Computed values

Compound	Space group	Case	Theory	Remark	Result	measured
C2 Cu2 N2 O1 Se1	P3m1, #156	-	DFT-PBEsol	-	volume per atom 16.9 Å³ per atom	-
C10H6F2N4	P-1	-	r2SCAN+D4	-	volume per atom 10.1 Å³ per atom	volume 10.78 Å³/atom (293 K, diffraction)
chalcopyrite AgGaS2	I-42d, #122	+1.6% (110) biaxial strain	RS-DDH	-	computed lowest direct band-gap energy E_dir 2.112 eV	unstrained AgGaS2 (I-42d): band gap 2.7 eV (300 K, thermal gap)
Co3 S2 Ti2	R-3m, #166	fixed Co3Sn2S2 cell	DFT-r2SCAN	-	total magnetic moment per atom 0.14 μ_B/atom	-
As1 Ir2 La1 Si1	I4mm, #107	-	DFT-r2SCAN	-	enthalpy of formation -0.96 eV/atom	-
Mg3 N3 P1	P6_3/mmc, #194	under 6 GPa pressure	DFT-r2SCAN	-	(V − V0)/V0 -4.959 %	-
CaCu2In	R-3m	-	DFT-r2SCAN	-	volume per atom 21.0 Å³ per atom	-
Co2 Pt1	Cmcm, #63	-3.6% axial strain along [100] at fixed cross-section	DFT-PBEsol	-	D(E) averaged from about 0.2 eV below to about 0.2 eV above EF 0.776 states/eV per atom; spin polarization near the Fermi level -60.23 %; maximum site-projected spin moment 1.710 μ_B; spin-orbit-induced magnetic anisotropy energy (positive for an easy axis) 0.437 meV/atom; MAE per unit volume (positive for easy-axis anisotropy) 6.010 MJ/m³; mL (most magnetic element) 0.049 μ_B	-
Co1 Mn3 Si4 Y2	P-4m2, #115	-	DFT-r2SCAN	-	total magnetic moment per atom 0.70 μ_B/atom	-
Ir1 Sb1 Te1	P2_1/c, #14	-	SCAN	-	D(E) averaged from about 0.4 eV below to about 0.4 eV above EF 0.082 states/eV per atom	-
Nb1 Ni1 Ta2 Zr2	C2/m, #12	-	DFT-PBEsol	doubtful: the average over energy may be far from the value at the Fermi level itself, and can even change the other way	D(E) averaged from about 0.2 eV below to about 0.2 eV above EF 0.974 states/eV per atom	-
Al5 As1 P2 Sb2	R3m, #160	ordering with R3m symmetry, 29% of pairs unlike	DFT-r2SCAN	-	computed energy band gap 0.64 eV	-
B1 C4 Cu1 N4	P-43m, #215	+2% (110) biaxial strain, out-of-plane dimension fixed	TM	-	computed energy band gap 3.20 eV	-
Ag4 Cu3 Ni1	C2/m, #12	-	SevenNet-0 (machine-learned potential)	-	bulk elastic modulus 106 GPa	-
At1 I3 Si1	Pmn2_1, #31	under 2 GPa pressure	DSH	-	computed lowest direct band-gap energy E_dir 3.270 eV	-
Ba2 Ir3 Pt1	Cm, #8	-	BLYP	-	D(E) averaged from about 0.4 eV below to about 0.4 eV above EF 0.898 states/eV per atom	-
V4NbCN4	R3m	-	MACE-MPA-0 (machine-learned potential)	-	enthalpy of formation -0.90 eV/atom	-
GaVO4	C2/m	on the lattice of GaNbO4	OFR2	-	orientationally averaged effective hole mass (harmonic average) 2.433 m_e	-
Hf1 S6 Sn1 Ti1	R-3, #148	ordering with R-3 symmetry, 100% of pairs unlike	HSE06+D3	-	energy relative to the R3 ordering 0.103 meV/atom	-
Cu1 Pd2 Sn1	P4/mmm, #123	-	DFT-HSE06	without LO-TO splitting	highest optical phonon frequency at Γ 196 cm⁻¹	-
V2PdAgS4	P312	-	DFT-r2SCAN	-	calculated density 5.593 g cm⁻³; average nearest-neighbor distance 2.328 Å; lattice parameter a 5.477 Å; c lattice constant 15.24 Å; mean bond length between the Ag site and its 2 nearest neighbours 2.391 Å	-
Ge3 Nb2 Si3 Ta1	C2, #5	-	DFT-PBEsol	-	volume per atom 15.1 Å³ per atom	-
F4 Mn1 Rb2	I4/mmm, #139	-	rSCAN	-	total magnetic moment per atom 0.71 μ_B/atom	-
In5 Pd1	P4/mmm, #123	-	DFT-PBEsol	without LO-TO splitting	highest optical phonon frequency at Γ 159 cm⁻¹	-